{"formula": "KAlRu2O6", "sg": "Imm2", "case": "(001) biaxial strain, ε = -1%", "xc": "MACE-MPA-0 (machine-learned potential)", "energy difference ΔE with respect to the unstrained lattice [meV/atom]": 1.740, "mean in-plane stress σ∥ (positive = tensile) [GPa]": -2.514}
{"formula": "ordered GeS0.25Se0.5Te0.25", "sg": "Pm", "case": "[100] axis strained uniaxially by -1%", "xc": "rev-vdW-DF2", "energy difference ΔE with respect to the unstrained lattice [meV/atom]": 0.209, "uniaxial stress (+ tensile, − compressive) [GPa]": -0.216}
{"formula": "NaCu4Sb2", "sg": "R-3m", "xc": "DFT (PBE)", "volume [Å³ per atom]": 19.5}
{"formula": "half-Heusler HfPtGe", "sg": "F-43m", "xc": "rSCAN", "electron band mass [m_e]": 0.99}
{"formula": "Cd2V3NiO8", "sg": "P-1", "xc": "PBE+U", "heat of formation [eV/atom]": -2.04}
{"formula": "vanadium monoboride (VB)", "sg": "Fm-3m", "xc": "PW91", "calculated electronic band gap [eV]": 0.00, "experimental value": "VB (Cmcm): band gap 0 eV (metallic, no gap)"}
{"formula": "zinc selenide (ZnSe)", "case": "(001) biaxial strain, ε = +2%", "xc": "DFT (PBEsol)", "volume [Å³ per atom]": 22.7, "experimental value": "unstrained ZnSe (F-43m): volume 22.76 Å³/atom (diffraction)"}
{"formula": "FeTe", "case": "sheet, on the lattice of FeSe", "xc": "DFT (PBE)", "remark": "doubtful", "electronic DOS in a window of about ±0.2 eV centered on the Fermi energy [states/eV per atom]": 0.546, "DOS spin polarization near EF [%]": 15.40}
{"formula": "SrAl2PbO6", "sg": "P4/mmm", "case": "at 4 GPa", "xc": "DFT (PBEsol)", "volume [Å³ per atom]": 10.5}
{"formula": "LiAlO2", "sg": "P3m1", "xc": "SCAN", "volume [Å³ per atom]": 10.0, "experimental value": "LiAlO2 (P41212): volume 10.43 Å³/atom (345 K, diffraction)"}
{"formula": "Zn2HfSnO6", "sg": "R3", "case": "+3% shear strain between [0001] and [11-20]", "xc": "AM05", "electron band mass [m_e]": 0.28}
{"formula": "ZnGaAl", "sg": "R-3m", "xc": "PET-OMat-S (machine-learned potential)", "remark": "without LO-TO splitting", "highest optical phonon frequency at Γ [cm⁻¹]": 237}